{"compound": "Ag2Cu3AuI6", "space_group": "P-4m2", "method": "optB86b-vdW", "theoretical direct band gap [eV]": 0.93}
{"compound": "LiZnN", "space_group": "P4/nmm", "method": "rev-vdW-DF2", "theoretical direct band gap [eV]": 0.94, "measured": "LiZnN (F-43m): band gap = 1.98 eV (photoacoustic spectroscopy)"}
{"compound": "cesium tetrahydridoborate", "space_group": "F-43m, cubic", "method": "HSE06", "theoretical direct band gap [eV]": 6.91}
{"compound": "Tl2HfS3", "space_group": "P21/m", "method": "HSE06", "theoretical direct band gap [eV]": 1.69}
{"compound": "In2Te2S", "space_group": "Imm2, orthorhombic", "method": "HSE06", "theoretical direct band gap [eV]": 1.93, "ρ_calc [g/cm^3]": 4.97, "energy relative to competing phases [meV atom⁻¹]": 24}
{"compound": "SrSbF5", "space_group": "Pbcm", "method": "HSE06", "theoretical direct band gap [eV]": 6.32}
{"compound": "Li2CuAlAs2", "space_group": "P-4m2", "method": "HSE06", "theoretical direct band gap [eV]": 1.40}
{"compound": "TlLa2IO8", "space_group": "C2/m", "method": "HSE06", "theoretical direct band gap [eV]": 3.12}
{"compound": "SrGeCl4", "space_group": "Pmn2_1, orthorhombic", "method": "HSE06", "theoretical direct band gap [eV]": 4.20}
{"compound": "K2BaSnTe4", "space_group": "I-42m, tetragonal", "method": "r2SCAN", "theoretical direct band gap [eV]": 1.21}
{"compound": "NaAlSi3O8", "space_group": "P-4, tetragonal", "method": "HSE06", "theoretical direct band gap [eV]": 7.01}
{"compound": "Mg2SnGeP4", "space_group": "I-4, tetragonal", "method": "LDA", "theoretical direct band gap [eV]": 1.43}
{"compound": "phenakite-type LiAlGeO4", "method": "HSE06", "theoretical direct band gap [eV]": 5.99}
{"compound": "Sb2S3", "space_group": "Pnma", "method": "HSE06", "theoretical direct band gap [eV]": 1.82, "theoretical band gap in the presence of spin-orbit coupling [eV]": 1.69, "measured": "Sb2S3 (antimonite, Pnma): band gap = 1.7 eV"}
{"compound": "LiNbWO6", "space_group": "P-421m", "method": "HSE06", "theoretical direct band gap [eV]": 3.96}
{"compound": "caesium antimony bromide", "space_group": "P-3m1, trigonal", "method": "HSE06", "theoretical direct band gap [eV]": 2.38, "measured": "optical gap = 2.66 eV (powder, exciton absorption peak)"}